r²SCAN+rVV10 gives Cs3LuAs2 in Ibam an electron effective mass for density of states calculations of 0.39 m_e, an effective density of states for electrons at T = 300 K of 6e+18 cm^-3, a gap to the next-higher conduction band of 0.42 eV, a mh of 0.74 m_e, an effective hole mass for density of states calculations of 1.1 m_e and an effective density of states in the valence band at 300 K of 2.9e+19 cm^-3.

DFT (r2SCAN) gives the thorium iron boride Th2FeB10 in Pbam a bulk modulus B0 of 216 GPa.

DFT (r2SCAN) gives Tb2Fe2Si2C in C2/m a mean Bader atomic volume of terbium of 16.2 Å^3, a mean Bader atomic volume of iron of 13.3 Å^3, a mean Bader atomic volume of silicon of 19.2 Å^3 and a mean Bader atomic volume of carbon of 12.9 Å^3.

r²SCAN+SOC predicts that the cesium thallium chloride Cs2TlCl3 in R-3c has a SOC-induced valence-band spin splitting of 0.00 meV, a linear-in-k valence-band spin-splitting parameter of 0.00 eV Å, a conduction-band spin splitting of 0.00 meV and a spin-splitting coefficient αCB of 0.00 eV Å.

DFT (r2SCAN) gives the Cu-Zn-Ga compound Cu4Zn4Ga in I4/mmm a spectral reflectance R(λ) at 450 nm of 67 %, a spectral reflectance R(λ) at 550 nm of 70 %, a spectral reflectance R(λ) at 633 nm of 75 % and a spectral reflectance R(λ) at 650 nm of 75 %.

r²SCAN+rVV10 predicts that the barium lanthanum copper selenide BaLaCuSe3 in Cmcm has an electron occupation of the 5p subshell per barium atom of 6.0, a barycentre of the filled part of the Ba 5p band referenced to the valence band edge Ev of -12.87 eV, an electron occupation of the 5d subshell per lanthanum atom of 1.9, an electron occupation of the 4f subshell per lanthanum atom of 0.2, a barycentre of the filled part of the La 4f band referenced to the valence band edge Ev of -1.34 eV and an electron occupation of the 3d subshell per copper atom of 9.8.

r²SCAN+rVV10 predicts that C14H34B18CoOS4 in P1 has a mean Bader atomic volume of cobalt of 8.7 Å^3, a mean Bader atomic volume of hydrogen of 8.5 Å^3, a mean Bader atomic volume of boron of 5.9 Å^3, a mean Bader atomic volume of carbon of 10.2 Å^3, a mean Bader atomic volume of oxygen of 16.3 Å^3 and a mean Bader atomic volume of sulfur of 25.2 Å^3.

DFT (r2SCAN) gives Sr3Au2P4 in C2/m (remark: elastically unstable) an elastic stiffness constant C11 of 115 GPa, an elastic stiffness constant C12 of 37.9 GPa, an elastic stiffness constant C13 of 44.3 GPa, an elastic stiffness constant C22 of 111 GPa, an elastic stiffness constant C23 of 38.7 GPa and an elastic stiffness constant C33 of 118 GPa.

DFT (r2SCAN) predicts that the Ba-Sr-In compound BaSrIn in C2/m has an ωp of 1.08 eV, an rms band velocity at the Fermi level of 2.42 ×10⁵ m/s, a product of resistivity and mean free path of 113 ×10⁻¹⁶ Ω m², a smallest principal plasma frequency of 0.77 eV, a Drude plasma energy (maximum over directions) of 1.49 eV and a ρ × λ (best axis) of 64.4 ×10⁻¹⁶ Ω m².

DFT (r2SCAN) gives the barium iron nitride Ba3FeN3 in P63/m a Vzz at the N nucleus of -1.06 ×10²¹ V/m², a ηQ(N) of 0.25, an unsigned quadrupole coupling constant (QCC) of N of 0.525 MHz and a frequency of the uppermost N NQR line of 0.426 MHz.

r²SCAN+U gives the tantalum molybdenum oxide TaMoO5 in C2/c a ⟨q_Bader⟩(Ta) of 3.06 e, a ⟨q_Bader⟩(Mo) of 2.74 e and a ⟨q_Bader⟩(O) of -1.16 e.

r²SCAN+rVV10 gives the lead yttrium uranium sulfide Pb2YUS6 in R3 a ⟨q_Bader⟩(Pb) of 1.14 e, a ⟨q_Bader⟩(Y) of 2.04 e, a ⟨q_Bader⟩(U) of 2.20 e and a ⟨q_Bader⟩(S) of -1.09 e.

r²SCAN+SOC gives the calcium cadmium selenide Ca4CdSe5 in R-3m a SOC-induced valence-band spin splitting of 0.00 meV, a linear-in-k valence-band spin-splitting parameter of 0.00 eV Å, a conduction-band spin splitting of 0.00 meV and a spin-splitting coefficient αCB of 0.00 eV Å.

DFT (r2SCAN) gives CmFe2AsN in Cmcm a formation energy with SOC of -0.712 eV atom⁻¹ and a DOS at the Fermi level (SOC included) of 0.40 per eV per atom.

DFT (r2SCAN) predicts that the hafnium tungsten aluminum carbide Hf2W4Al3C3 in C2/c has a ⟨q_Bader⟩(Hf) of 1.60 e, a ⟨q_Bader⟩(W) of -0.21 e, a ⟨q_Bader⟩(Al) of 0.95 e and a ⟨q_Bader⟩(C) of -1.74 e.

DFT (r2SCAN) predicts that the Ca-In-Sn compound Ca2InSn in P4/mmm has a ratio of absorption cross-section to particle volume for a small sphere suspended in water at wavelengths of 400 to 700 nm of 24 μm²/μm³ and a ratio of absorption cross-section to particle volume for a small sphere suspended in water at wavelengths of 700 to 1350 nm of 5.1 μm²/μm³.

r²SCAN+rVV10 predicts that the cesium rubidium iridium chloride Cs2RbIrCl6 in Fm-3m has a Vzz at the Cs nucleus of 0.00 ×10²¹ V/m², a Vzz at the Rb nucleus of 0.00 ×10²¹ V/m², a Vzz at the Ir nucleus of 0.00 ×10²¹ V/m², a Vzz at the Cl nucleus of 18.3 ×10²¹ V/m², a ηQ(Cl) of 0.00 and an unsigned quadrupole coupling constant (QCC) of Cl of 36.2 MHz.

DFT (r2SCAN) predicts that Ir in R-3m has a real part of the dielectric function at 633 nm of -18 and an imaginary part of the relative permittivity at 633 nm of 37.

DFT (r2SCAN) gives the Mg-Cu-In compound MgCu2In2 in Pmmn an interband contribution to ε2 at 3 eV of 14 and an interband contribution to ε2 at 5 eV of 3.9.

DFT (r2SCAN) gives the palladium silicide Pd2Si3 in P63/mmc a PDOS(EF) of palladium 4d orbitals per eV per atom of Pd of 0.15 and a PDOS(EF) of silicon 3p orbitals per eV per atom of Si of 0.23.

DFT (r2SCAN) predicts that the 119Sn Mössbauer spectrum of BaPdIn2Sn in I4mm has an isomer shift at Sn nuclei (CaSnO3 or SnO2 standard) of 2.15 mm/s, a Sn Mössbauer ΔEQ of 0.11 mm/s, a Vzz at the Sn nucleus of -1.29 ×10²¹ V/m² and a ηQ(Sn) of 0.00.

As measured, InGaS3 (P61) has a band gap of 2.73 eV (imaging spectroscopic ellipsometry). GW (G0W0@r²SCAN) predicts that the indium gallium sulfide InGaS3 in Cmc21 has a computed minimum direct band gap of 3.18 eV, a quasiparticle weight at the valence band maximum of 0.76, a Z(CBM) of 0.80, a computed Eg (with SOC) of 3.02 eV and a computed direct band gap with SOC of 3.17 eV.

DFT (r2SCAN) gives Ca3GaN3 in P21/c a nearest-neighbour bond length d(Ga–N) of 1.94 Å and a nearest-neighbour bond length d(Ca–N) of 2.28 Å.

r²SCAN shifted to the HSE06 gap gives the sodium ruthenium oxide Na3RuO5 in P3121 a n(E ⊥ c) at 589 nm of 3.94 and a refractive index along the c axis at 589 nm of 2.46.